Computed values

Task: estimate the r²SCAN result for InGa2AlO6 in R-3, rhombohedral ((0001) biaxial strain, ε = -0.75%).
Answer: low-frequency dielectric constant 12.7

Task: estimate the PBEsol+DMFT result for YTiSe in P4/nmm, tetragonal.
Answer: largest persistent d-electron local moment in the paramagnet 0.611 μB, largest instantaneous d-shell magnetic moment 1.730 μB and quasiparticle mass enhancement factor m*/m_b 1.689

Task: estimate the optB88-vdW result for K2Ga2S3Te in P3m1, trigonal (at 1 gigapascals).
Answer: volume 29.6 Å3/atom

Q: What does r²SCAN give for La2Ag2SiAl in P3m1, trigonal?
A: The volume is 24.7 Å3/atom.

Task: estimate the r²SCAN result for Ta2CN in P3m1, trigonal.
Answer: length of lattice vector a 3.252 Å, lattice parameter c 5.886 Å, ρ 11.95 g/cm³ and mean nearest-neighbour distance 2.036 Å

Q: What does PET-MAD-S 1.6 (machine-learned potential) give for Fr2Ag3Cl5 in C2/m, monoclinic?
A: The volume is 29.6 Å3/atom.

Task: estimate the HSE result for SrThCl6 in R-3, rhombohedral (remark: without LO-TO splitting).
Answer: top zone-centre optical mode 305 cm⁻¹

Task: estimate the GGA-PBEsol result for Rb2LiIrBr6 in P-3m1, trigonal (remark: without LO-TO splitting).
Answer: top zone-centre optical mode 274 cm⁻¹

Q: What does SCAN+rVV10 give for AgInSn2 in P4/mmm, tetragonal (remark: doubtful: it relaxed to a cell whose proportions differ from the given one's by over 8%)?
A: The volume is 24.1 Å3/atom.

Q: What does r²SCAN give for ZrIrCoAl in F-43m, cubic ((001) biaxial strain, ε = +2.4%) (remark: without LO-TO splitting)?
A: The top zone-centre optical mode is 300 cm⁻¹.

Task: estimate the rev-vdW-DF2 result for TaW3Mo4 in Pmmm, orthorhombic.
Answer: N(E) within ~0.2 eV of E_F 0.534 states/eV per atom

Q: What does vdW-DF2 give for lead chloride in P21/m, monoclinic (under biaxial strain of +1.5% in the (100) plane, other dimensions fixed)?
A: The strain energy per atom is 2.573 meV/atom and the ⟨σ_∥⟩ (tension positive) is 0.821 GPa.

Q: What does GGA-PBEsol give for Cs2Na2HgP2 in R-3m (remark: without LO-TO splitting)?
A: The top zone-centre optical mode is 338 cm⁻¹.

Task: estimate the GGA-PBEsol result for BaPdZn2 in R-3m, rhombohedral (under biaxial strain of +3.6% in the (0001) plane, other dimensions fixed).
Answer: N(E) within ~0.2 eV of E_F 0.574 states/eV per atom, Fermi-surface average of v_F 5.165 10⁵ m/s, strain energy per atom 28.96 meV/atom and ⟨σ_∥⟩ (tension positive) 5.136 GPa

Q: What does PET-MAD-S 1.6 (machine-learned potential) give for NaInSnF6 in P312, trigonal?
A: The volume is 18.3 Å3/atom.

Q: What does HSE give for rock-salt indium nitride ((110) biaxial strain, ε = -1.6%)?
A: The ρ is 8.763 g/cm³, the mean nearest-neighbour distance is 2.282 Å, the d_min(In–first shell) is 2.282 Å, the distance from In to its farthest first-shell neighbor is 2.313 Å and the out-of-plane strain ε_⊥ for the (110) orientation is 1.043 %.
When unstrained InN (P63mc) is measured, the density is 6.88 g/cm³.

Q: What does GGA-PBEsol give for CrPdFe4 in F-43m, cubic (remark: doubtful)?
A: The elastic stiffness coefficient c44 is 128.1 GPa, the largest single-site spin moment (m_max) is 2.277 μB, the isotropic Poisson ratio (VRH) is 0.242, the polycrystalline P-wave velocity is 6.113 km/s, the shear sound speed (polycrystalline) is 3.564 km/s and the Debye temperature (elastic) is 517.5 K.

Task: estimate the HSE result for MoCo in P4/mmm (-1% biaxial strain in the (001) plane).
Answer: N(E) within ~0.2 eV of E_F 0.390 states/eV per atom, Fermi-surface average of v_F 8.752 10⁵ m/s, strain energy per atom 4.838 meV/atom and ⟨σ_∥⟩ (tension positive) -6.281 GPa

Q: What does GGA-PBEsol give for MgCd6SeTe6 in R3m, rhombohedral?
A: The orientationally averaged effective hole mass (harmonic average) is 0.185 mₑ, the G_VRH is 14.11 GPa, the Young's modulus E in the Hill approximation is 38.02 GPa, the elastic stiffness coefficient c11 is 64.60 GPa and the elastic stiffness coefficient c12 is 32.27 GPa.

Q: What does TPSS give for TiNbSi2As2 in P4mm?
A: The calculated energy band gap is 0.00 eV.

Q: What does r²SCAN give for Cu2HgSnTe4 in I-42m, tetragonal?
A: The length of lattice vector a is 6.259 Å, the lattice parameter c is 12.36 Å, the ρ is 6.561 g/cm³ and the mean nearest-neighbour distance is 2.643 Å.
Measurements on it find a = 6.191 Å (tetragonal) and a density of 6.81 g/cm³ (tetragonal, calculated from X-ray cell).

Task: estimate the HSE06+BSE result for CdZn4O5 in I4/mmm, tetragonal.
Answer: RI at 589 nm (incl. excitons) 2.324

Q: What does r²SCAN give for orthorhombic potassium niobate ((010) biaxial strain, ε = -0.8%) (remark: without LO-TO splitting)?
A: The top zone-centre optical mode is 602 cm⁻¹.
As measured, unstrained KNbO3 (orthorhombic perovskite, Amm2) has a highest zone-centre phonon of 600 cm⁻¹ (ceramic, 300 K, Raman).

Q: What does GGA-PBEsol give for Ga3AlN4 in P3m1, trigonal ((0001) biaxial strain, ε = +2.4%)?
A: The volume is 11.6 Å3/atom.